DFT results

When PtFeLaSi2 (#119) is calculated with MACE-MPA-0 (machine-learned potential), the volume is 17.4 Å³ per atom.
When LaTe (lanthanum monotelluride) (#194) is calculated with DFT-PBE, the volume is 34.8 Å³ per atom. Measurements on LaTe (Fm-3m) find a volume of 33.11 Å³/atom (diffraction).
We ran DFT-PBE on trirutile magnesium tantalate and found that its volume is 11.7 Å³ per atom. In experiments on it, the volume is 11.38 Å³/atom (diffraction).
When CaAg2V2O7 (I4/mmm) is calculated with PBE+U, the volume is 12.5 Å³ per atom.
We ran DFT-PBEsol on Zr3PbBa2O9 (#123) and found that its volume is 14.5 Å³ per atom.
We ran DFT-PBE on ordered Sc0.5In0.5N (#166) and found that its volume is 12.4 Å³ per atom.
We ran DFT (LDA) on tetragonal barium titanate (-3% biaxial strain in the (100) plane) (remark: doubtful) and found that its volume is 11.8 Å³ per atom. When unstrained BaTiO3 (P4mm) is measured, the volume is 12.85 Å³/atom (diffraction).
When LaScO3 (lanthanum scandate) (#156) is calculated with DFT-PBEsol, the volume is 13.6 Å³ per atom. As measured, LaScO3 (Pnma) has a volume of 13.31 Å³/atom (diffraction).
When La3ScO6 (Pm) is calculated with DFT (r2SCAN), the volume is 15.7 Å³ per atom.
When NbZrSr2O6 (#123) (at 4 GPa) is calculated with DFT (LDA), the volume is 13.0 Å³ per atom.
We ran DFT (LDA) on La3Pb (Pm-3m) and found that its volume is 30.0 Å³ per atom.
When ordered Hf0.25Zr0.75Se2 (#12) (+1.2% uniaxial strain along [100]) is calculated with DFT (r2SCAN), the volume is 26.3 Å³ per atom.
When La2PbTiO6 (I4/m) is calculated with MACE-MPA-0 (machine-learned potential), the volume is 15.0 Å³ per atom.
When LiSbOS (#160) is calculated with DFT-PBEsol, the volume is 15.8 Å³ per atom.
We ran DFT (LDA) on ordered SnS0.5Se0.5 (#38) and found that its volume is 24.0 Å³ per atom.
We ran DFT (r2SCAN) on TaCs3O8 (#121) and found that its volume is 19.1 Å³ per atom.